{"compound": "AlSn", "space_group": "P-6m2, No. 187", "method": "PBE+D3(BJ)", "electronic density of states near the Fermi level (within about 0.2 eV) [states/eV per atom]": 0.395}
{"compound": "ScAlN2", "space_group": "P3m1", "system": "at 5 GPa", "method": "r²SCAN", "remark": "without LO-TO splitting", "ω_max(Γ) [cm^-1]": 703}
{"compound": "MgInSe2I", "space_group": "P2/m, No. 10", "method": "PET-OMat-S+D3(BJ) (machine-learned potential)", "remark": "without LO-TO splitting", "ω_max(Γ) [cm^-1]": 303}
{"compound": "MgVPCl", "space_group": "P4/mmm, No. 123", "system": "(001) plane strained biaxially by -0.75%", "method": "LDA (VWN)", "net magnetic moment μ [Bohr magnetons per atom]": 0.00}
{"compound": "W5Mo2", "space_group": "Fmmm, No. 69", "system": "(001) plane strained biaxially by +3%", "method": "PBE", "length of lattice vector a [angstrom]": 3.274, "b [angstrom]": 4.628, "lattice parameter c [angstrom]": 30.72, "density ρ [g/cc]": 15.86, "average nearest-neighbour interatomic distance [angstrom]": 2.735, "shortest bond length from Mo to its first coordination sphere [angstrom]": 2.731}
{"compound": "ZrMn4Al8", "space_group": "I4/mmm, No. 139", "method": "vdW-DF-cx", "electronic density of states near the Fermi level (within about 0.4 eV) [states/eV per atom]": 0.670}
{"compound": "Ti2ZrNbGe2Si6", "space_group": "C222, No. 21", "method": "PBEsol", "atomic volume [A^3/atom]": 15.0}
{"compound": "CsCl-type RuSi", "space_group": "Pm-3m, No. 221", "system": "(110) plane strained biaxially by +3%", "method": "PBEsol", "remark": "without LO-TO splitting", "ω_max(Γ) [cm^-1]": 275}
{"compound": "As2AlB3N6", "space_group": "P3m1, No. 156", "system": "8 GPa", "method": "PBE+D3(BJ)", "atomic volume [A^3/atom]": 9.6}
{"compound": "Ag2Se", "space_group": "Pn-3m, No. 224", "system": "0.5 GPa", "method": "PBE0@PBE", "computed bandgap energy [eV]": 3.36, "experiment": "Ag2Se (P212121) at ambient pressure: band gap 0.07 eV (approximate)"}
{"compound": "Ni3Fe", "space_group": "R-3m", "system": "+3% biaxial strain in the (0001) plane, other dimensions held", "method": "PET-OMat-S (machine-learned potential)", "energy relative to the unstrained structure [meV atom⁻¹]": 25.21, "mean in-plane normal stress in the tension-positive convention [GPa]": 11.36}
{"compound": "MoSeTe", "space_group": "P-3m1", "system": "-3.6% biaxial strain in the (0001) plane", "method": "optB88-vdW", "energy relative to the unstrained structure [meV atom⁻¹]": 35.62, "mean in-plane normal stress in the tension-positive convention [GPa]": -6.825}
{"compound": "ZrTaN2", "space_group": "P4/mmm, No. 123", "method": "LAK", "remark": "doubtful: it includes the strain energy of another functional's geometry", "formation energy per atom [eV atom⁻¹]": -1.30}
{"compound": "cubic ZrO2", "method": "r²SCAN", "formation energy per atom [eV atom⁻¹]": -3.69, "experiment": "ZrO2 (baddeleyite, P21/c): formation enthalpy -3.732 eV/atom"}
{"compound": "CdSnS2", "space_group": "R3m, No. 160", "system": "-1.5% strain applied along the [1-100] axis", "method": "LDA", "atomic volume [A^3/atom]": 25.2}
{"compound": "Cd2NiH4", "space_group": "Cmmm, No. 65", "method": "PET-OMat-S (machine-learned potential)", "formation energy per atom [eV atom⁻¹]": 0.16}
{"compound": "zinc-blende ZnSe", "space_group": "F-43m, No. 216", "system": "biaxially strained by -4.5% in the (001) plane, cell otherwise fixed", "method": "PET-MAD-S 1.6 (machine-learned potential)", "energy relative to the unstrained structure [meV atom⁻¹]": 42.50, "mean in-plane normal stress in the tension-positive convention [GPa]": -7.388}
{"compound": "cubic CdSe", "space_group": "F-43m, No. 216", "method": "r²SCAN", "atomic volume [A^3/atom]": 28.7, "experiment": "CdSe (P63mc): volume 28.05 Å³/atom (diffraction)"}
{"compound": "tetragonal PbTiO3", "system": "(001) plane strained biaxially by +1.6%", "method": "LDA", "energy relative to the unstrained structure [meV atom⁻¹]": 5.420, "mean in-plane normal stress in the tension-positive convention [GPa]": 4.677}
{"compound": "Pt2GeSi", "space_group": "Pmma", "method": "PBE", "remark": "doubtful", "electronic density of states near the Fermi level (within about 0.2 eV) [states/eV per atom]": 0.176}
{"compound": "PtNi3Al4", "space_group": "Pm, No. 6", "method": "MACE-MPA-0 (machine-learned potential)", "remark": "without LO-TO splitting", "ω_max(Γ) [cm^-1]": 363}
{"compound": "In3AlGa2As6", "space_group": "P31m, No. 157", "method": "PET-OMat-S (machine-learned potential)", "formation energy per atom [eV atom⁻¹]": -0.28}
{"compound": "ordered Mo0.25W0.75", "space_group": "Fm-3m, No. 225", "system": "(001) plane strained biaxially by +1%", "method": "PET-MAD-S 1.6 (machine-learned potential)", "atomic volume [A^3/atom]": 16.1}
{"compound": "NaCl-type ZnTe", "method": "PBE", "formation energy per atom [eV atom⁻¹]": -0.17, "experiment": "ZnTe (F-43m): formation enthalpy -28.1 kcal/mol (298 K)"}